Calculated properties

We ran DFT (r2SCAN) on KHgSbS3 in C2/c and found that its volume per atom is 27.7 Å3/atom. In experiments on it, the volume is 26.51 Å³/atom (diffraction).

We ran Boltzmann equation in r2SCAN on CaGeO3 perovskite in Pnma and found that its relative coherence contribution to the lattice thermal conductivity at 300 K (r2SCAN) is 9.30 %, its κL anisotropy (max/min) at 300 K from the r²SCAN phonon BTE is 1.10, its minimum principal component of κph(300 K) from the BTE at the r²SCAN level is 8.38 W/mK, its mean relative phonon linewidth at 300 K (r2SCAN) is 2.0 % and its κl,avg (300 K, phonon BTE, r2SCAN) is 8.83 W/mK.

We ran strained cells' levels (r2SCAN, without spin-orbit coupling) on orthorhombic CaSn₂O₃ in No. 62 and found that its deformation potential constant for holes is 1.2 eV.

When orthorhombic SrSbF₅ in No. 57 is calculated with an optimally tuned hybrid (PBE-based), the short-range HFX fraction αSR (tuned) is 47.5 % and the WF spread Ω for the orbital used to tune the hybrid is 4.26 Å².

When cubic Na₂SO₄ in No. 227 is calculated with DFT (r2SCAN), the bulk modulus K is 68 GPa. Experimentally, Na2SO4 (thenardite, Fddd) has a bulk modulus of 43.4 GPa (single crystal, 298 K, adiabatic).

When Bi2MoO6 in Cmce is calculated with DFT (r2SCAN), the formation energy per atom is -1.69 eV atom⁻¹.

We ran hybrid DFT (HSE06) on orthorhombic CuHgInTe₃ in No. 20 and found that its net spin moment is 0.00 μ_B/atom.

When tetragonal ordered Mg₀.₄Cd₀.₂Zn₀.₄Te in No. 119 is calculated with hybrid DFT (HSE06), the calculated direct band gap is 2.24 eV, the crystallographic density Dx is 4.80 g/cm³ and the decomposition energy ΔEd (compound minus competing phases) is 12 meV per atom.